Computed values

At the DFT-LDA level, K2Ca(CO3)2 [R-3m] shows an elastic constant C33 of 62.8 GPa, an elastic constant C44 of 13.3 GPa and an elastic constant C66 of 47.1 GPa. According to hybrid DFT (HSE06), vanadyl molybdate [P4/n] has a computed least direct gap of 3.31 eV. In the lab, it shows an optical gap of 0.9 eV (direct allowed plot, lower of two edges, photoacoustic spectroscopy). According to BLYP, bcc iron [Im-3m] has a lattice constant a of 2.873 Å. In the lab, Fe (Im-3m) shows a = 2.86 Å (bcc, 298 K). According to r2SCAN+D3, chalcopyrite silver gallium selenide has an elastic constant C33 of 68.3 GPa, an elastic constant C44 of 16.7 GPa and an elastic constant C66 of 27.0 GPa. When AgGaSe2 (I-42d) is measured, the C33 is 70.7 GPa (inelastic neutron scattering), the C44 is 21.2 GPa (inelastic neutron scattering) and the C66 is 24.7 GPa (inelastic neutron scattering). At the r2SCAN+D4 level, orthorhombic calcium zirconate shows a lattice constant a of 5.760 Å, a lattice constant b of 7.997 Å and a lattice constant c of 5.568 Å. As measured, it has a = 5.759, b = 8.007, c = 5.583 Å (diffraction, on the paper's own axes). According to RPBE, Heusler Co2TiSn has a net magnetic moment of 0.50 μB/atom. Measurements on it find a saturation moment per atom of 0.5 μB (low temperature compared to Tc, SQUID magnetometry). At the r2SCAN+D3 level, chalcopyrite AgFeSe2 (remark: in its own antiferromagnetic order) shows a net magnetic moment of 0.00 μB/atom. According to vdW-DF3-opt2, B2 ScRu [Pm-3m] has a volume of 16.1 Å³/atom. In experiments on it, the volume is 16.43 Å³/atom (diffraction). According to hybrid DFT (HSE06), HoNiSb [F-43m] (on the r2SCAN structure) (remark: 4f levels left out) has a computed least direct gap of 1.54 eV. At the DFT-LDA level, rhombohedral antimony [R-3m] shows a lattice constant a of 4.293 Å and a lattice constant c of 10.952 Å. Measurements on it find a = 4.31, c = 11.279 Å (arsenic structure, 299 K, X-ray diffraction). According to vdW-DF-cx, ceria (CeO2) [Fm-3m] (remark: without LO-TO splitting) has a highest zone-center phonon frequency of 434 cm-1. As measured, it has a highest zone-centre phonon of 464 cm⁻¹ (cubic fluorite, ceramic, 300 K, Raman scattering). According to r2SCAN+D3, beta-iron disilicide has a formation energy of -0.34 eV/atom. As measured, it has a formation enthalpy of -18.6 kcal/mol (298 K). At the revPBE+D3 level, lithium tetraborate [I41cd] shows a volume of 8.8 Å³/atom. As measured, it has a volume of 8.85 Å³/atom (diffraction). At the DFT (PBEsol) level, Be3Al2Si6O18 [P6/mcc] (on the r2SCAN structure) (remark: on the structure from r²SCAN, of the electrons alone, at long wavelengths) shows a refractive index of 1.60 and a birefringence of 0.00286. Experimentally, it has a refractive index of 1.575 (beryl, single crystal, at 589 nm, mean index, emerald variety) and a size of the birefringence of 0.003 (at 589 nm, optically negative, refractometer). According to PBE+D3, BST50 [Fm-3m] has a volume of 12.3 Å³/atom. At the optB86b-vdW level, YBCO (Ba2YCu3O7) shows a net magnetic moment of 0.00 μB/atom. At the r2SCAN+rVV10 level, triuranium silicide [I4/mcm] shows a volume of 18.8 Å³/atom. Experimentally, U3Si (I4/mcm) has a volume of 19.77 Å³/atom (diffraction). According to DFT (r2SCAN), PbAlO(BO3) [Pnma] has a volume of 11.6 Å³/atom. In experiments on it, the volume is 11.33 Å³/atom (diffraction). At the CAM-B3LYP level, γ-CuBr [F-43m] (on the r2SCAN structure) shows a computed least direct gap of 5.08 eV. In the lab, it shows a band gap of 2.94 eV (298 K). According to r2SCAN+rVV10, LiCaAlF6 [P-31c] has an isotropic shear modulus of 39.8 GPa, an isotropic Young's modulus of 102 GPa, an isotropic Poisson's ratio of 0.281, an elastic constant C11 of 128 GPa, an elastic constant C12 of 48.4 GPa and an elastic constant C13 of 57.5 GPa. In the lab, LiCaAlF6 (P-31c) shows a Young's modulus of 110 GPa (single crystal). According to HSE06, corrected for spin-orbit coupling, cubic tantalum nitride has a formation energy of -0.89 eV/atom. Experimentally, TaN (hexagonal) has a formation enthalpy of -251 kJ/mol, or -1.3 eV/atom (298 K). According to OFR2, zinc-blende manganese sulfide has a formation energy of -0.76 eV/atom. In experiments on it, the formation enthalpy is -47.6 kcal/mol (β, sphalerite, 298 K). According to B3LYP, europium diselenide [I4/mcm] has a computed band gap of 1.25 eV. According to hybrid DFT (HSE06), low-temperature argyrodite Ag8SnSe6 (remark: it relaxed far from the starting structure) has a computed band gap of 0.74 eV. When it is measured, the band gap is 0.8 eV (powder, optical absorption).